## CN (space group Pnnm)
r2SCAN meta-GGA results
lattice parameter along the a axis: 3.937 Å
cell parameter along the b axis: 5.296 Å
cell parameter along the c axis: 2.366 Å
mass per unit volume: 3.502 g/cc
avg. NN distance rNN: 1.428 Å
shortest interatomic distance involving C: 1.428 Å
measured: a = 3.935 Å (single crystal, synchrotron single-crystal XRD, on the paper's own axes)

## LuTaO4 (space group Cmc21), +3% uniaxial strain parallel to [001]
r2SCAN meta-GGA results
lattice parameter along the a axis: 3.801 Å
cell parameter along the b axis: 15.18 Å
cell parameter along the c axis: 5.521 Å
mass per unit volume: 8.755 g/cc
avg. NN distance rNN: 2.001 Å
shortest Ta–neighbor distance in the first coordination shell: 1.860 Å
measured: unstrained LuTaO4 (phase not stated): density = 9.75 g/cm³

## C15 NbCo2 (space group Fd-3m), -1.2% uniaxial strain parallel to [111]
r2SCAN meta-GGA results
lattice parameter along the a axis: 6.658 Å
mass per unit volume: 9.488 g/cc
avg. NN distance rNN: 2.474 Å
shortest Co–neighbor distance in the first coordination shell: 2.342 Å
longest Co bond length in the first coordination shell: 2.366 Å
mean transverse strain ε_trans: 0.323 %
measured: unstrained NbCo2 (MgCu2 type, Fd-3m): a = 6.777 Å

## RhSnTe (space group P21/c), -3% biaxial strain in the (010) plane
HSE06 hybrid DFT results
lattice parameter along the a axis: 6.476 Å
cell parameter along the b axis: 6.723 Å
cell parameter along the c axis: 6.563 Å
mass per unit volume: 9.135 g/cc
avg. NN distance rNN: 2.587 Å
shortest Te–neighbor distance in the first coordination shell: 2.617 Å